Simulation summary

rev-vdW-DF2 predicts that WMoSe2Te2 (space group P3m1, #156) has a computed minimum vertical band gap of 1.131 eV.
WC predicts that Sc4In3N7 (space group R3m, #160) has a computed minimum vertical band gap of 1.375 eV.
HSE06@PBE gives GeSi2 (space group I-4m2, #119) (-2% uniaxial deformation along [001]) a computed minimum vertical band gap of 0.864 eV.
In the lab, BaZr0.5Sn0.5O3 (alloy, Pm-3m) shows a band gap of 4.2 eV (UV-vis diffuse reflectance at room temperature). HSE06@PBE predicts that Ba2ZrSnO6 (space group Fm-3m, #225) has a computed minimum vertical band gap of 5.586 eV.
GW (G0W0@PBE) predicts that InAlPAs (space group Pmm2) (at 2 GPa) has a computed minimum vertical band gap of 1.617 eV.
In the lab, unstrained Al2O3 (sapphire, R-3c) shows a band gap of 9.25 eV. AM05 predicts that θ-Al2O3 (space group C2/m, #12) ([010]–[100] shear strain: +3%) has a computed minimum vertical band gap of 4.725 eV.
HSE06@PBE predicts that a 2D sheet of WMoSe4 has a computed minimum vertical band gap of 1.927 eV.
DFT (LDA) gives Ti4Pt3NiGe4 (space group R3m, #160) a computed minimum vertical band gap of 1.212 eV.
PBE+D3(BJ) gives WMo3S6Se2 (space group Pmm2) (+2.4% shear strain between [100] and [001]) a computed minimum vertical band gap of 1.214 eV.
HSE06@PBE gives Hf2ZrS6 (space group R-3, #148) a computed minimum vertical band gap of 2.443 eV.
PBE+D3 predicts that CdHgH3F (space group Amm2, #38) has a computed minimum vertical band gap of 2.058 eV.
DFT (r2SCAN) predicts that Hf2ZrSnO8 (space group R3m) has a computed minimum vertical band gap of 3.477 eV.
DFT (LDA) gives ZrSiC2 (space group R3m, #160) (+2.25% axial strain along [0001] at fixed cross-section) a computed minimum vertical band gap of 0.884 eV.
HSE03 gives GeBi3SbTe7 (space group P3m1, #156) (remark: doubtful: the step to a band edge, which was taken from another method's bands, may not hold here) a computed minimum vertical band gap of 0.509 eV.
DFT (r2SCAN) predicts that Hg2BrI (space group I4mm) (+3% biaxial strain in the (110) plane, other dimensions held) has a computed minimum vertical band gap of 2.577 eV.
hybrid DFT (HSE06) predicts that KCuO (space group F-43m) has a computed minimum vertical band gap of 0.858 eV.